Calculated properties

Task: estimate the DFT (PBEsol) result for HgMgSeTe [Pmm2].
Answer: lowest optical phonon at the zone centre (negative if imaginary) 27.52 cm⁻¹

Task: estimate the HSE06 hybrid DFT result for scandium disilicate (Sc₂Si₂O₇) [P2₁/m] (constrained to the Y₂Si₂O₇ lattice).
Answer: calculated band gap 5.95 eV

Task: estimate the PET-OMat-S (machine-learned potential) result for Mg4CuO5 [I4/mmm] (-1% biaxial strain in the (001) plane).
Answer: energy relative to the unstrained cell 1.511 meV/atom and mean in-plane stress, positive in tension -2.553 GPa

Q: What does r2SCAN+rVV10 give for AlB3N2Sb2 [P3m1]?
A: The calculated band gap is 0.00 eV.

Q: What does DFT (PBEsol) give for the barium zirconium ruthenium oxide Ba₂ZrRuO₆ [P4/mmm] (remark: not the ground state; doubtful)?
A: The largest spin moment on one atom is 0.476 μB.

Q: What does HSE06@PBE give for cubic hafnium oxide [Fm3̄m]?
A: The calculated band gap is 5.64 eV.
Experiment gives HfO2 (amorphous) a band gap of 5.7 eV (electron energy loss spectroscopy).

Task: estimate the DFT (PBEsol) result for rhodium (Rh).
Answer: density of states at the Fermi level 1.249 states/eV per atom, mean Fermi velocity 6.274 10⁵ m/s, shear modulus (Hill average) 164.0 GPa, Young's modulus (Hill average) 413.1 GPa, elastic constant C11 447.5 GPa and elastic constant C12 205.4 GPa
In the lab, Rh (Fm-3m) shows a shear modulus of 149 GPa, a Young's modulus of 379 GPa (fcc, 293 K), a C11 of 413 GPa (single crystal) and a C12 of 193.5 GPa (single crystal, 300 K).

Q: What does DFT (PBEsol) give for hcp palladium?
A: The lowest optical phonon at the zone centre (negative if imaginary) is 72.53 cm⁻¹.

Task: estimate the rev-vdW-DF2 result for TaWS4 [P-6m2] (+2% biaxial strain in the (0001) plane).
Answer: density of states within about 0.2 eV of the Fermi level 0.406 states/eV per atom, energy relative to the unstrained cell 12.79 meV/atom and mean in-plane stress, positive in tension 5.254 GPa

Q: What does DFT-LDA give for ordered Mg₀.₂₅Zn₀.₇₅Se [R3m]?
A: The hole mass (harmonic mean over directions) is 0.253 m_e.

Q: What does DFT (PBE) give for the Zr-Pt-Ni-Sn compound Zr₂PtNiSn₂ [R3m]?
A: The volume is 20.7 Å³/atom.

Q: What does rev-vdW-DF2 give for bismuth bromide (BiBr₃) [P6₃22] (-1.5% isotropic strain within the (0001) plane)?
A: The calculated band gap is 2.01 eV.

Task: estimate the GFN1-xTB (tight binding) result for GeSi₂N₄ [P2₁/m] (+2% equibiaxial strain in (001), other strain components zero).
Answer: calculated band gap 3.25 eV

Q: What does DFT (PBEsol) give for ruthenium monosilicide (RuSi) [P6̄m2]?
A: The lowest optical phonon at the zone centre (negative if imaginary) is 271.8 cm⁻¹.

Q: What does PBE+U give for Sr2NiAl3O8 [P21]?
A: The lattice constant a is 5.260 Å, the lattice constant b is 8.933 Å, the lattice constant c is 8.550 Å and the β of the conventional cell is 93.80 °.

Task: estimate the DFT (PBE) result for the Fe-Ga-Sn compound Fe₆GaSn [P6̄m2] (ferromagnetic (0001) planes stacked antiferromagnetically).
Answer: magnetic moment 0.03 μB/atom

Q: What does Stillinger-Weber (force field) give for Cd₂Zn₃Se₂Te₃ [Cm]?
A: The shear modulus (Hill average) is 25.58 GPa, the Young's modulus (Hill average) is 66.78 GPa, the Poisson's ratio (Hill average) is 0.305, the longitudinal speed of sound in a polycrystal is 4.003 km/s, the transverse speed of sound in a polycrystal is 2.119 km/s and the elastic Debye temperature is 232.1 K.

Task: estimate the DFT (PBEsol) result for copper gallium oxide (CuGaO₂) [Cmmm] (initial structure: Cmmm, form 1).
Answer: volume 12.3 Å³/atom
As measured, CuGaO2 (R-3m) has a volume of 11.32 Å³/atom (diffraction).

Q: What does PET-MAD-S 1.6 (machine-learned potential) give for the copper tantalum niobium telluride Cu₆TaNbTe₈ [P4̄2m]?
A: The volume is 26.5 Å³/atom.

Q: What does r2SCAN meta-GGA give for cesium tetrachloromercurate (Cs₂HgCl₄) [P2₁]?
A: The calculated smallest direct gap is 3.519 eV.

Task: estimate the DFT (PBE) result for the Fe-Pt-Ni compound FePt₃Ni₂ [Pmmm] (+1.5% isotropic strain within the (001) plane).
Answer: longest distance from Ni to its first shell of neighbours 2.758 Å and strain normal to the (001) plane -1.067 %

Task: estimate the SevenNet-0 (machine-learned potential) result for the Ir-Rh-Ni-Al compound Ir₂RhNiAl₄ [P4mm] (+1.5% isotropic strain within the (001) plane).
Answer: volume 13.4 Å³/atom

Task: estimate the SCAN result for InGaAsSb [Pmm2] (-1.5% uniaxial strain along [010]).
Answer: calculated band gap 0.00 eV

Q: What does MACE-MPA-0 (machine-learned potential) give for the calcium zinc oxide CaZnO₂ [P3m1]?
A: The formation energy is -2.19 eV/atom.

Q: What does r2SCAN meta-GGA give for the Ta-Rh-Co compound TaRhCo₂ [P4/mmm] (remark: doubtful: it includes the strain energy of another functional's geometry)?
A: The formation energy is -0.23 eV/atom.

Task: estimate the DFT (PBEsol) result for silicon carbide (SiC) [I4̄m2].
Answer: lattice constant a 2.959 Å, lattice constant c 24.11 Å, density 3.153 g/cm³, mean distance to the nearest neighbour 1.813 Å, shortest distance from C to its first shell of neighbours 1.713 Å and longest distance from C to its first shell of neighbours 1.872 Å
Experiment gives SiC (phase not stated) a density of 3.2 g/cm³ (fiber).

Q: What does rev-vdW-DF2 give for CoBN₂ [P6̄m2]?
A: The density is 3.766 g/cm³, the mean distance to the nearest neighbour is 1.629 Å, the lattice constant a is 2.822 Å, the lattice constant c is 6.250 Å and the mean distance from the Co site to its 3 nearest neighbours is 1.629 Å.

Q: What does DFT (PBE) give for ordered W₀.₅Mo₀.₅ [Cmmm] (-1.5% isotropic strain within the (010) plane)?
A: The volume is 15.7 Å³/atom.

Q: What does PET-OMat-S (machine-learned potential) give for ordered Sn₀.₂Si₀.₈C [R3m]?
A: The elastic constant C44 is 134.7 GPa.

Task: estimate the DFT (PBE) result for MoCrGe2S2 [P2/m] (remark: not the ground state).
Answer: density of states within about 0.2 eV of the Fermi level 0.583 states/eV per atom, spin polarisation near the Fermi level 8.23 % and largest spin moment on one atom 1.175 μB

Q: What does RPBE give for niobium phosphide (NbP) [P6̄m2]?
A: The density of states within about 0.2 eV of the Fermi level is 0.252 states/eV per atom.

Task: estimate the WC result for Si₃C₅ [P4̄3m] (-1.5% isotropic strain within the (001) plane).
Answer: lowest optical phonon at the zone centre (negative if imaginary) 376.7 cm⁻¹